I substituting for Se in Ti5Se4 (I4/m) (1 in 12) was studied in r²SCAN, where its lattice constant a equals 9.733 Å, its c-axis length equals 3.504 Å, its doped-site bond distance d$_{avg}$, averaged over the 6 nearest neighbours equals 2.790 Å and its relative change in volume per atom equals 1.287 %.

Mg2Pd3Sn2 (R3m) was studied in r²SCAN, where its lattice constant a equals 4.516 Å and its c-axis length equals 21.88 Å.

Within r²SCAN, Ba2MgBiO6 (Fm-3m) is found to have a lattice constant a of 8.344 Å.

Within r²SCAN, monoclinic ordered TlCl$_{0.6}$Br$_{0.4}$ (#12) is found to have a lattice constant a of 16.52 Å, a cell length b of 4.473 Å, a c-axis length of 11.71 Å and a conventional-cell β of 126.5 degrees.

A bismuth-for-tellurium substitution in trigonal Hf$_{3}$S$_{3}$Se$_{2}$Te (#156) (1 in 4) was studied in r²SCAN+D3(BJ), where its lattice constant a equals 3.702 Å, its c-axis length equals 18.62 Å, its doped-site bond distance d$_{avg}$, averaged over the 3 nearest neighbours equals 3.055 Å and its relative change in volume per atom equals -0.206 %.

Within HSE, an indium-for-gallium substitution in orthorhombic Al$_{3}$GaAs$_{3}$Sb (#38) (25% In) is found to have a lattice constant a of 4.126 Å, a cell length b of 8.251 Å, a c-axis length of 11.66 Å, a doped-site bond distance d$_{avg}$, averaged over the 4 nearest neighbours of 2.654 Å and a relative change in volume per atom of 1.229 %.

Pt substituting for Cu in chalcopyrite CuAlSe2 (I-42d) (1 in 8) was studied in r²SCAN, where its lattice constant a equals 5.605 Å, its c-axis length equals 11.08 Å, its doped-site bond distance d$_{avg}$, averaged over the 4 nearest neighbours equals 2.501 Å and its relative change in volume per atom equals 0.755 %.

monoclinic NbTi$_{3}$Zr$_{2}$N$_{6}$ (#6) was studied in r²SCAN, where its lattice constant a equals 5.381 Å, its cell length b equals 3.095 Å and its c-axis length equals 7.623 Å.

Ga4Al3P2As5 (P1) was studied in r²SCAN, where its lattice constant a equals 3.970 Å, its cell length b equals 6.872 Å and its c-axis length equals 11.89 Å.

Within HSE, tetragonal MgPb$_{5}$Te$_{3}$Se$_{3}$ (#123) is found to have a lattice constant a of 4.475 Å, a c-axis length of 18.58 Å, a density of 7.501 g/cm^3, an average nearest-neighbor distance of 3.015 Å and a mean nearest-neighbour distance of Te of 2.939 Å.

Within r²SCAN, trigonal La$_{2}$Mg$_{6}$Si$_{3}$ (#157) is found to have a lattice constant a of 8.213 Å and a c-axis length of 4.354 Å.

A tellurium-for-cadmium substitution in chalcopyrite cadmium tin diarsenide (#122) (1 in 8) was studied in r²SCAN, where its lattice constant a equals 6.162 Å, its c-axis length equals 12.06 Å, its doped-site bond distance d$_{avg}$, averaged over the 4 nearest neighbours equals 3.007 Å and its relative change in volume per atom equals 0.824 %.

Within HSE, orthorhombic Zn$_{2}$HgMgTe$_{4}$ (#42) is found to have a lattice constant a of 8.903 Å, a cell length b of 8.905 Å, a c-axis length of 12.78 Å, a density of 5.680 g/cm^3, an average nearest-neighbor distance of 2.710 Å and a mean bond length at the Hg site for 4-fold coordination of 2.829 Å.

Within GGA-PBEsol, tetragonal Ga$_{4}$Ag$_{3}$Sr (#123) (remark: doubtful: the k-mesh, or the interpolation on it, may be too coarse) is found to have a lattice constant a of 4.355 Å and a c-axis length of 8.645 Å.

An yttrium-for-strontium substitution in infinite-layer CuSrO$_{2}$ (1 in 8) was studied in r²SCAN, where its lattice constant a equals 3.917 Å, its c-axis length equals 3.384 Å, its doped-site bond distance d$_{avg}$, averaged over the 8 nearest neighbours equals 2.436 Å and its relative change in volume per atom equals -1.339 %.

Within GGA-PBEsol, Re substituting for Pd in Pd3In (Pm-3m) (1 in 24) is found to have a lattice constant a of 3.971 Å, a doped-site bond distance d$_{avg}$, averaged over the 12 nearest neighbours of 2.786 Å and a relative change in volume per atom of 0.095 %.

An oxygen-for-nitrogen substitution (site 2 of 4) in rhombohedral TiHf$_{6}$N$_{7}$ (#166) (14.3% O) was studied in r²SCAN, where its lattice constant a equals 3.177 Å, its c-axis length equals 54.53 Å, its doped-site bond distance d$_{avg}$, averaged over the 6 nearest neighbours equals 2.330 Å and its relative change in volume per atom equals 0.288 %.

Within GGA-PBEsol, a (0001)-oriented slab of Co$_{3}$Ti (about 8 Å thick) is found to have a lattice constant a of 5.044 Å, an average nearest-neighbor distance of 2.448 Å and a geometric thickness (center to center of the outermost atoms) of 6.052 Å.

tetragonal ordered Ge$_{0.3}$Si$_{0.7}$ (#119) was studied in r²SCAN, where its lattice constant a equals 3.894 Å and its c-axis length equals 27.55 Å.

Within r²SCAN, S substituting for N (next to 6 W) in V2W3C2N3 (P3m1) (1 in 12) is found to have a lattice constant a of 2.871 Å, a c-axis length of 13.88 Å, a doped-site bond distance d$_{avg}$, averaged over the 6 nearest neighbours of 2.288 Å and a relative change in volume per atom of 2.312 %.

Cd substituting for Ag in BaMg2AgZn (I4mm) (1 in 9) was studied in r²SCAN, where its lattice constant a equals 4.624 Å, its c-axis length equals 12.38 Å, its doped-site bond distance d$_{avg}$, averaged over the 5 nearest neighbours equals 2.918 Å and its relative change in volume per atom equals 0.633 %.

Within r²SCAN+D3(BJ), trigonal Pt$_{4}$HfSe$_{10}$ (#164) is found to have a lattice constant a of 3.727 Å and a c-axis length of 27.39 Å.

A scandium-for-copper substitution (site 1 of 2) in enargite-type copper selenophosphate (1 in 12) was studied in r²SCAN, where its lattice constant a equals 7.856 Å, its cell length b equals 6.640 Å, its c-axis length equals 6.357 Å, its doped-site bond distance d$_{avg}$, averaged over the 4 nearest neighbours equals 2.634 Å and its relative change in volume per atom equals 1.563 %.

Within r²SCAN, Tl2MnSnTe4 (I-42m) (remark: not the ground state) is found to have a lattice constant a of 8.660 Å and a c-axis length of 7.127 Å. When it is measured, a = 8.45 Å.

A fluorine-for-oxygen substitution (site 2 of 3) in orthorhombic Mg$_{3}$CaO$_{4}$ (#47) (1 in 16) was studied in r²SCAN, where its lattice constant a equals 3.096 Å, its cell length b equals 4.477 Å, its c-axis length equals 6.253 Å, its doped-site bond distance d$_{avg}$, averaged over the 6 nearest neighbours equals 2.291 Å and its relative change in volume per atom equals 3.011 %.

Within r²SCAN, an aluminum-for-gallium substitution (5-fold site) in triclinic Ga$_{4}$Au$_{7}$Y$_{3}$ (#2) (1 in 8) is found to have a lattice constant a of 4.345 Å, a cell length b of 8.396 Å, a c-axis length of 8.480 Å, a doped-site bond distance d$_{avg}$, averaged over the 5 nearest neighbours of 2.542 Å and a relative change in volume per atom of -0.008 %.

hexagonal BaLiP (#194) was studied in r²SCAN, where its lattice constant a equals 4.509 Å and its c-axis length equals 8.723 Å. In the lab, BaLiP (P63/mmc) shows a = 4.5, c = 8.605 Å (diffraction cell quoted from ICSD 416890).

Ti3In (Fm-3m) was studied in r²SCAN, where its lattice constant a equals 6.637 Å.

A titanium-for-silicon substitution in chalcopyrite magnesium silicon diphosphide (1 in 8) was studied in HSE, where its lattice constant a equals 5.709 Å, its c-axis length equals 10.32 Å, its doped-site bond distance d$_{avg}$, averaged over the 4 nearest neighbours equals 2.358 Å and its relative change in volume per atom equals 1.418 %.

Within r²SCAN, Sr5Cu2O8 (I4/mmm) is found to have a lattice constant a of 8.068 Å and a c-axis length of 6.519 Å.

Within r²SCAN, an iodine-for-tellurium substitution in rhombohedral Cd$_{2}$Mg$_{2}$S$_{3}$Te (#160) (1 in 4) is found to have a lattice constant a of 4.227 Å, a c-axis length of 41.77 Å, a doped-site bond distance d$_{avg}$, averaged over the 4 nearest neighbours of 2.925 Å and a relative change in volume per atom of 1.410 %.

Within r²SCAN, tetragonal Al$_{4}$Mn$_{3}$ (#139) (remark: doubtful: the cells may be in different spin or electronic states, so their differences needn't come from the stated change) is found to have a lattice constant a of 3.154 Å and a c-axis length of 20.34 Å.